First-principles data

Formula, Symmetry, Case, Functional, Remark, Result, expt.
V4N, Cmmm, -, DFT (r2SCAN), -, D_calc 6.181 g/cm^3; mean nearest-neighbour distance 1.949 Å; cell parameter a 6.023 Å; lattice parameter b 6.661 Å; unit-cell parameter c 2.916 Å; mean first-shell distance ⟨R⟩ for the V site 1.995 Å, -
Al2Ga2SbAs3, Pmm2, -, PET-OMat-S (machine-learned potential), -, incompressibility 58 GPa, -
ordered CdS0.5Se0.5, I41/amd, under 2 GPa, r2SCAN+SOC, -, volume 21.1 Å3/atom, -
MnNiO2, Cmmm, under 4 GPa, DFT (r2SCAN), -, wavenumber of the lowest-lying optical phonon at the Brillouin zone centre (negative if imaginary) 139.0 cm-1, -
ScZrTi2P2, I4mm, -, DFT (r2SCAN), -, cell parameter a 3.707 Å; unit-cell parameter c 14.42 Å; D_calc 4.924 g/cm^3; mean nearest-neighbour distance 2.656 Å, -
ZrGeO4, Cmmm, -, rigid-ion Morse (force field), without LO-TO splitting, ω_max(Γ) 956 cm-1, "ZrGeO4 (I41/a): highest zone-centre phonon 802 cm⁻¹ (powder, Raman spectroscopy)"
hexagonal Sb2Te, P-3m1, under uniaxial strain of +0.8% in the [1-100] direction, rVV10, -, wavenumber of the lowest-lying optical phonon at the Brillouin zone centre (negative if imaginary) 25.60 cm-1, -
BaPb2SrO4, Cmmm, -, MACE-MPA-0 (machine-learned potential), -, formation energy from the elements -1.92 eV atom⁻¹, -
purple plague (AuAl2), -, (111) plane strained biaxially by -1.5%, r2SCAN-L, -, volume 17.9 Å3/atom, unstrained AuAl2 (Fm-3m): volume 18.00 Å³/atom (diffraction)
PtAg5, P-6m2, -, PET-MAD-S 1.6 (machine-learned potential), -, wavenumber of the lowest-lying optical phonon at the Brillouin zone centre (negative if imaginary) 30.07 cm-1, -
GeSnSTe, C2/m, -, SevenNet-l3i5 (machine-learned potential), -, wavenumber of the lowest-lying optical phonon at the Brillouin zone centre (negative if imaginary) -80.78 cm-1, -
Al4P3Bi, R3m, -, DFT-PBEsol, -, electronic density of states near the Fermi level (within about 0.2 eV) 0.125 states/eV per atom; Voigt–Reuss–Hill shear modulus 29.37 GPa; Hill-averaged Young's modulus 77.35 GPa; elastic stiffness constant C11 110.6 GPa; elastic stiffness constant C12 50.30 GPa; elastic stiffness constant C13 44.28 GPa, -